Computed values

Al4Nb3C6 [R-3m]
functional: DFT-PBEsol
D(E) averaged from about 0.4 eV below to about 0.4 eV above EF: 0.260 states/eV per atom

In2Ga2Se3Te [P3m1], -4.5% biaxial strain in the (0001) plane
functional: DFT-HSE06
remark: doubtful: the step to a band edge, which was taken from another method's bands, may not hold here
calculated Eg (direct): 0.553 eV

WCoGe [P3112]
functional: BLYP
D(E) averaged from about 0.2 eV below to about 0.2 eV above EF: 0.866 states/eV per atom

Si4GeC2Sn [Cm]
functional: DFT-PBEsol
ρ: 4.138 g cm⁻³
mean nearest-neighbour distance: 1.969 Å
a-axis length: 11.71 Å
b-axis length: 7.138 Å
cell length c: 8.589 Å
β (conventional cell): 132.9 °

ScBi2FeO6 [R3], +1% biaxial strain in the (0001) plane
functional: DFT-PBEsol
remark: not the ground state
calculated band gap: 0.9 eV

LaCo2B2 [I4/mmm], +1.6% biaxial strain in the (001) plane
functional: DFT-r2SCAN
a-axis length: 3.640 Å
cell length c: 10.13 Å
ρ: 6.887 g cm⁻³
mean nearest-neighbour distance: 2.213 Å
distance from lanthanum to the closest atom in its first coordination shell: 3.097 Å
first-shell La bond distance (max.): 3.640 Å
measured: unstrained LaCo2B2 (I4/mmm): a = 3.619 Å (298 K)

wurtzite GaP [P63mc], +1% biaxial strain in the (0001) plane
functional: DFT-PBEsol
calculated Eg (direct): 1.036 eV
measured: GaP (P63mc): band gap 2.19 eV (nanostructure, film, 10 K, photoluminescence excitation)

Li4RuIrO6 [C2]
functional: DFT-PBEsol
remark: doubtful: it includes the strain energy of another functional's geometry
ΔHf: -1.5 eV per atom